Compound, Symmetry, Case, expt., Functional, Remark, Result
Ti₃MoAl₂, P3̄m1, +1.5% uniaxial strain along [0001], -, vdW-DF-C09, "doubtful: the average over energy may be far from the value at the Fermi level itself, and can even change the other way", N(E) within ~0.2 eV of E_F 0.469 states/eV per atom
ZrNbMn₂Ge₂, P4mm, on the lattice of ZrNbV2Ge2, -, v2-sregTM, -, N(E) within ~0.2 eV of E_F 0.554 states/eV per atom; spin polarisation near the Fermi level -13.30 %; largest atomic spin magnetic moment 2.401 μB
PtAlIn, P4/nmm, +2.25% uniaxial strain along [100], -, r2SCAN, -, N(E) within ~0.2 eV of E_F 0.371 states/eV per atom; stress along the uniaxial loading direction (positive for tension) 2.411 GPa
CuCd₂ScTe₄, I4̄2m, -, -, GAM, -, volume 35.7 A^3/atom
CrRu₃, Pm3̄m, -, -, PBEsol, -, volume 12.9 A^3/atom
YAuCu4, F-43m, -, -, r2SCAN, without LO-TO splitting, highest optical phonon frequency at Γ 279 cm^-1
Ba₂AuAg₃Sn₄, P4̄m2, -, -, BEEF-vdW, -, N(E) within ~0.2 eV of E_F 0.562 states/eV per atom
WMn₂Zn, P4/mmm, -, -, PBEsol, -, lowest optical phonon frequency at Γ (imaginary shown as negative) 133.6 cm^-1
In4GaB2P7, Imm2, -, -, r2SCAN, -, electron effective mass 0.30 m0
In₅AlP₄Sb₂, P3m1, -, -, r2SCAN, -, compression modulus 59 GPa
Sr₃MnN₃, P6₃/m, +0.5% biaxial strain in the (0001) plane, -, PBEsol, -, N(E) within ~0.4 eV of E_F 0.464 states/eV per atom; largest atomic spin magnetic moment 0.988 μB; strain energy 0.284 meV per atom; mean in-plane stress (negative in compression) 0.461 GPa
Zn₅SeTe₄, I4̄m2, -, -, Stillinger-Weber (force field), -, lowest optical phonon frequency at Γ (imaginary shown as negative) 46.87 cm^-1
V₃C₂, Cmcm, -, -, r2SCAN, -, compression modulus 287 GPa
C₃₄H₄₄, P1̄, at 1.5 GPa, -, HISS, -, theoretical band gap 2.25 eV
Sm₂NiZnO₆, C2/m, -, -, PBEsol+SOC, -, magnetic moment per atom 0.99 μB per atom
CO₂, Cmce, at 1 GPa, -, r²SCAN+rVV10, -, electron effective mass 0.72 m0
ScYAl₂O₆, P3̄m1, -, -, LDA, -, theoretical min. direct gap 4.426 eV
Ga₂AlB₂N₅, R3m, at 9 GPa, -, r2SCAN, -, electron effective mass 0.42 m0
In2SbAs, P-4m2, -, -, LDA, -, enthalpy of formation -0.14 eV atom⁻¹
Sc4Bi3Se, Cmmm, Cmmm order, -, r2SCAN, -, volume 25.5 A^3/atom
PdPtGe, P63mc, "+2.4% biaxial strain in the (0001) plane, other dimensions held", -, TM, -, N(E) within ~0.2 eV of E_F 0.358 states/eV per atom
Mg₃Al₂O₆, R3m, -, -, PBEsol, -, hole eff. mass (directional harmonic avg.) 3.002 m0
orthorhombic Cr₃C₂, -, -, volume = 8.98 Å³/atom (diffraction), r2SCAN, -, volume 8.6 A^3/atom
LiZrRhGe, F4̄3m, -, -, LDA, -, volume 14.5 A^3/atom
BaAg₂, Cmmm, -, -, PET-MAD-S 1.6 (machine-learned potential), -, enthalpy of formation -0.29 eV atom⁻¹
BaPtSi₃, I4mm, "-4.5% biaxial strain in the (001) plane, other dimensions held", -, r2SCAN, -, N(E) within ~0.2 eV of E_F 0.278 states/eV per atom; strain energy 64.59 meV per atom; mean in-plane stress (negative in compression) -12.95 GPa
AgCuIn₂S₄, Ama2, -, -, r2SCAN, -, energy relative to the ordered I4̄2m structure 33.02 meV per atom
SnMoS₄, -, "two-dimensional structure, +3.2% biaxial strain in its plane", -, PBEsol, -, strain energy 15.43 meV per atom; mean in-plane stress (σ_xx + σ_yy)/2 (negative in compression) 2.313 N/m
Pd₂Cu₃Ni₂, R3m, -, -, r2SCAN, -, N(E) within ~0.2 eV of E_F 0.728 states/eV per atom; spin polarisation near the Fermi level -49.47 %; largest atomic spin magnetic moment 0.924 μB
CaAg₂C₂O₆, P3̄, -, -, mBEEF, doubtful, hole eff. mass (directional harmonic avg.) 2.407 m0
UAgCu₄, F4̄3m, -, -, HSE06, not the ground state; doubtful, enthalpy of formation 0.01 eV atom⁻¹
C₇BrF₄N, Pna2₁, -, -, HSE06+D3, -, electron effective mass 3.25 m0